Simulation summary

In the lab, Ta2O5 (C2/c) shows a = 12.785, b = 4.854, c = 5.528 Å (X-ray powder diffraction, on the paper's own axes). In the lab, unstrained Ta2O5 (α, orthorhombic (low)) shows a density of 8.3 g/cm³. With r²SCAN, we obtain for B-tantalum pentoxide (+2.25% biaxial strain in the (010) plane) a cell length a of 13.14 angstrom, a lattice constant b of 4.781 angstrom, a unit-cell parameter c of 5.662 angstrom, a density of 8.495 g cm⁻³, a mean distance to the closest neighbouring atom of 1.902 angstrom and a distance from oxygen to the closest atom in its first coordination shell of 1.848 angstrom.

With PET-OMat-S (machine-learned potential), we obtain for Co3Ni2Si10 (space group #12) (-4.5% biaxial strain in the (001) plane) a strain energy of 40.30 meV/atom and an average in-plane stress (σxx + σyy)/2 (tensile > 0) of -11.96 GPa.

With PET-OMAD-S+D3(BJ) (machine-learned potential), we obtain for alpha-sodium aluminate a volume of 9.2 Å³/atom.

Calculations on InGaS3 (space group C2/m) (+1% biaxial strain in the (100) plane) with PBE yield a strain energy of 0.951 meV/atom and an average in-plane stress (σxx + σyy)/2 (tensile > 0) of 0.701 GPa.

With MACE-MPA-0 (machine-learned potential), we obtain for W2MoSi6 (space group #12) (-1% biaxial strain in the (010) plane) a strain energy of 5.151 meV/atom and an average in-plane stress (σxx + σyy)/2 (tensile > 0) of -6.148 GPa.

Calculations on Fe3Ni2 (space group #12) (+1.2% biaxial strain in the (100) plane) with PBEsol (remark: doubtful: the cells may differ in a second way, such as a distortion that only some of them made, so their differences needn't come from the stated change) yield a near-Fermi-level density of states (DOS, window half-width ≈ 0.2 eV) of 0.965 states/eV per atom, a near-EF spin polarization of -42.27 % and a strain energy of -0.791 meV/atom.

In experiments on Mo3TlTe3 (P63/m), the volume is 25.20 Å³/atom (diffraction). Calculations on Mo3TlTe3 (space group #176) with PBEsol yield a volume of 25.1 Å³/atom.

Experiment gives unstrained AgCl (Fm-3m) an electron mass of 0.43 m_e (polaron). With PBE, we obtain for rock salt silver chloride (+1.5% shear strain between [001] and [110]) an electron effective mass m* of 0.27 m_e.

Calculations on SiSn (space group #8) with SevenNet-0 (machine-learned potential) yield a volume of 27.2 Å³/atom.

When GaAs (F-43m) is measured, the hole mass is 0.5 m_e (298 K), the shear modulus is 48.7 GPa and the Young's modulus is 119 GPa (single crystal). Calculations on wurtzite gallium arsenide (space group #186) with PBEsol yield a reciprocal of the direction-averaged inverse hole effective mass of 0.063 m_e, a Voigt–Reuss–Hill shear modulus of 41.35 GPa, a modulus of elasticity (Hill average) of 103.1 GPa, an elastic stiffness constant C11 of 128.1 GPa and an elastic stiffness constant C12 of 44.08 GPa.

With PBEsol, we obtain for AgAuO (space group Cmme) (+0.8% uniaxial strain along [100]) a distance from gold to the furthest atom in its first coordination sphere of 1.996 angstrom and an avg. transverse strain εT of -0.328 %.

With PBEsol, we obtain for HfNbO4 (space group #166) (on the lattice of HfTiO4) a calculated bandgap of 0.00 eV.

Calculations on MoSeTe (space group P63mc) with PBE+D3(BJ) yield a density of 7.685 g cm⁻³, a mean distance to the closest neighbouring atom of 2.596 angstrom, a cell length a of 3.386 angstrom, a unit-cell parameter c of 13.17 angstrom and an average nearest-neighbor distance at the 6-coordinate Mo site of 2.625 angstrom.

With PBE+D3(BJ), we obtain for palladium disulfide (space group #194) (remark: doubtful) a near-Fermi-level density of states (DOS, window half-width ≈ 0.2 eV) of 0.311 states/eV per atom.

With PBEsol, we obtain for YSc2In2N5 (space group R-3m) (+2% uniaxial strain along [1-100]) a calculated bandgap of 1.25 eV.

Calculations on ZrCoSi2 (space group #123) with PET-OMat-S (machine-learned potential) yield a ΔHf of -0.39 eV atom⁻¹.

With PW91, we obtain for Sn2Ge3SiN8 (space group #8) (+1.2% uniaxial strain along [001]) an electron effective mass m* of 0.16 m_e.

Calculations on Sr2Ti2As2OF2 (space group #139) with SevenNet-0 (machine-learned potential) yield a volume of 18.3 Å³/atom.

With PBEsol, we obtain for HfZrTi2Si4 (space group #47) a volume of 15.7 Å³/atom.

With PBE, we obtain for cobalt (space group #225) (spins alternating (111) planes) (remark: doubtful: it includes the strain energy of another functional's geometry) a total energy with respect to the ferromagnetically initialised solution of 235.2 meV per Co atom.

With PBEsol+U, we obtain for CaCeFe2O6 (space group #155) (at 2 GPa) a net magnetic moment μ of 1.00 μ_B/atom.

Calculations on W2CrOsO12 (space group Imm2) with PBEsol yield a calculated bandgap of 0.00 eV.

With PBE, we obtain for Al3NSb2 (space group #156) (-3.6% biaxial strain in the (0001) plane, other dimensions held) a calculated bandgap of 0.00 eV.

Calculations on Mg3Zn5O8 (space group #6) with HSE06@PBE yield a calculated bandgap of 3.34 eV.